Calculated properties

GeSiO4 (space group Cmmm), neutral O vacancy (next to 2 Ge and 1 Si), 48-atom cell
functional: HSE06@PBE
calculated widest gap near the Fermi level: 3.953 eV
calculated gap between filled and empty levels: 3.953 eV

D023 Al3Hf, (100) surface plane, slab thickness = 7.9 Å
functional: DFT (r2SCAN)
density of states within about 0.2 eV of the Fermi level: 0.463 states/eV per atom

tetragonal GeMgN4Pb2 (space group I-4, No. 82), Ag-on-Ge substitution, 1/4 substitution
functional: DFT-PBEsol
substitution energy: 3.48 eV

rhombohedral CoNiSi3V (space group R3m, No. 160), (11-20) surface plane, slab thickness = 7.6 Å
functional: DFT-PBE
remark: doubtful: it includes the strain energy of another functional's geometry
surface energy: 1.97 J/m²

rock-salt MgS (space group Fm-3m), (001) surface, 13.1 Å film
functional: PW91
calculated smallest direct gap: 3.107 eV

quartz (O2Si) (space group P3_221, No. 154), H-on-O substitution, 1/18 substitution
functional: DFT (r2SCAN)
lattice constant a: 4.943 Å
lattice constant c: 5.496 Å
mean distance from the doped site to its 2 nearest neighbours: 1.960 Å
change in volume per atom: 5.040 %

orthorhombic ordered GaP0.5Sb0.5 (space group Pmn2_1, No. 31), (110) surface plane, slab thickness = 10.7 Å
functional: DFT-PBE
mean distance to the nearest neighbour: 2.433 Å
distance between the film's outermost nuclei: 9.255 Å
shortest distance between two atoms: 2.287 Å

trigonal SSeW (space group P-3m1, No. 164), 2D slab, 4 ML
functional: PBE+D3(BJ)
hole mass (harmonic mean over directions): 0.642 m_e

monoclinic ordered Sn0.5Ge0.5Bi2Te4 (space group C2/m, No. 12), 2D slab, 1-layer-thick film
functional: rev-vdW-DF2
calculated smallest direct gap: 0.998 eV

trigonal Cd2MgO3 (space group P-3m1, No. 164)
functional: DFT-PBE
volume: 12.3 Å³ per atom

tetragonal AgF4KLi2 (space group I-4, No. 82)
functional: DFT (LDA)
remark: doubtful: it relaxed to a cell whose proportions differ from the given one's by over 8%
bulk modulus: 54 GPa

ZrSiC2 (space group R3m)
functional: HSE06@PBE
calculated smallest direct gap: 1.817 eV

fluorite-type H2La (space group Fm-3m, No. 225), (311) surface plane, slab thickness = 10.1 Å
functional: WC
calculated band gap: 0.00 eV
experimental value: bulk H2La (Fm-3m): band gap 0 eV (a metal, no gap)

orthorhombic GeSiTi (space group Fdd2, No. 43), (010) surface plane, slab thickness = 8.6 Å
functional: RPBE
work function: 3.56 eV

PdSi (space group P213), (001) surface, 4.9 Å film
functional: DFT-PBE
surface energy: 0.60 J/m²

Na2TaNbO6 (space group R3)
functional: hybrid DFT (HSE06)
calculated widest gap near the Fermi level: 4.092 eV
calculated gap between filled and empty levels: 4.092 eV

Cd2Cl6Hg, neutral Cl vacancy (next to 3 Cd) in a sheet, 27 atoms per supercell
functional: DFT-PBE
height between the outermost atoms: 3.443 Å
mean outward shift of the defect site's first shell of neighbours: 0.346 Å
largest shift of a host atom: 0.404 Å

monoclinic Al6AsP4Sb (space group Cm, No. 8), Se-on-P substitution (site 2 of 4), 1/12 substitution
functional: DFT-PBEsol
lattice constant a: 14.72 Å
lattice constant b: 4.005 Å
lattice constant c: 9.435 Å
mean distance from the doped site to its 4 nearest neighbours: 2.539 Å
change in volume per atom: 0.664 %

trigonal ordered In0.5Al0.5P0.5As0.5 (space group P3m1, No. 156), Si-on-Al substitution (site 1 of 3), 1/9 substitution
functional: RPBE
remark: doubtful: it includes the strain energy of another functional's geometry
substitution energy: 1.62 eV

L10 AgAu (space group P4/mmm, No. 123), (110) surface plane, slab thickness = 6.2 Å
functional: DFT-PBEsol
remark: doubtful: it includes the strain energy of another functional's geometry
surface energy: 1.42 J/m²

monoclinic C5NTi6 (space group C2/m, No. 12), As-on-C substitution (site 1 of 3), 1/15 substitution
functional: rev-vdW-DF2
remark: doubtful: it includes the strain energy of another functional's geometry
substitution energy: 2.78 eV

rhombohedral F4KY (space group R-3m, No. 166)
functional: DFT-PBEsol
mean electron effective mass: 0.56 electron masses

W4Se5Te3 (space group P3m1), Sb substituting for Te (site 2 of 3), 1 in 9
functional: SevenNet-l3i5+D3(BJ) (machine-learned potential)
substitution energy: 0.42 eV

trigonal ordered Cd0.5Hg1.5PbS1.5Se1.5 (space group P31m, No. 157)
functional: DFT (r2SCAN)
remark: doubtful: it includes the strain energy of another functional's geometry
formation energy: -0.35 eV per atom

hexagonal C3NbTa2 (space group P-62m, No. 189), (10-11) surface plane, slab thickness = 10.0 Å
functional: DFT-PBEsol
mean distance to the nearest neighbour: 2.077 Å
distance between the film's outermost nuclei: 9.243 Å
shortest distance between two atoms: 1.984 Å

orthorhombic GaN (space group Cmc2_1, No. 36), C-on-N substitution, +1.2% equibiaxial strain parallel to (11-20), C doping level 6.25%
functional: DFT (LDA)
lattice constant a: 3.131 Å
lattice constant b: 5.531 Å
lattice constant c: 5.206 Å
mean distance from the doped site to its 4 nearest neighbours: 1.943 Å
change in volume per atom: -0.054 %

tetragonal CaSnTe2 (space group P4/mmm, No. 123)
functional: DFT (LDA)
calculated band gap: 0.25 eV

monoclinic ordered In0.125Ga0.75Al0.125N (space group Pm, No. 6), C-on-N substitution (site 6 of 8), x_C = 12.5%
functional: DFT-PBE
remark: doubtful
calculated widest gap near the Fermi level: 0.747 eV

orthorhombic BCoFe (space group Ima2, No. 46), C-on-B substitution, x_C = 12.5%
functional: DFT-PBEsol
density of states within about 0.4 eV of the Fermi level: 0.833 states/eV per atom
spin polarisation near the Fermi level: -32.08 %
net spin moment of the cell: 23.15 μB
largest spin moment on one atom: 1.907 μB

tetragonal Cd2S2SeZn (space group I-4m2, No. 119)
functional: DFT-PBEsol
volume: 23.9 Å³ per atom

HfZrN2Cl2 (space group C2/m), sheet, 1 layer
functional: PBE+D3(BJ)
mean distance to the nearest neighbour: 2.324 Å
height between the outermost atoms: 6.242 Å
lattice constant a: 3.584 Å
lattice constant b: 6.208 Å

orthorhombic B2FeNi (space group Amm2, No. 38), (010) surface plane, slab thickness = 5.7 Å
functional: DFT-PBEsol
density of states within about 0.2 eV of the Fermi level: 0.532 states/eV per atom
spin polarisation near the Fermi level: -23.78 %
largest spin moment on one atom: 1.907 μB